PET-OMat-S (machine-learned potential) predicts that trigonal B$_{3}$AlN$_{2}$P$_{2}$ in P3m1 has a formation enthalpy of -0.46 eV per atom.
Measurements on Si3N4 (P63/m) find a formation enthalpy of -828 kJ/mol (powder, 298.15 K, fluorine combustion calorimetry). MACE-MPA-0+D3(BJ) (machine-learned potential) predicts that beta-silicon nitride has a formation enthalpy of -1.29 eV per atom.
vdW-DF gives orthorhombic RuWO$_{5}$ in Amm2 a formation enthalpy of -1.74 eV per atom.
PBE+D3(BJ) gives MgSnO2I2 in Pmm2 a formation enthalpy of -1.52 eV per atom.
PBE+D3 gives cubic Ca$_{3}$CdF$_{8}$ in Pm$\bar{3}$m a formation enthalpy of -3.70 eV per atom.
r2SCAN meta-GGA predicts that orthorhombic Sn$_{3}$SSe$_{2}$ in Immm has a formation enthalpy of -0.40 eV per atom.
DFT (PBEsol) gives TiP-type zirconium monoarsenide a formation enthalpy of -1.22 eV per atom.
rev-vdW-DF2 gives rhombohedral InB$_{4}$P$_{5}$ in R3m a formation enthalpy of -0.22 eV per atom.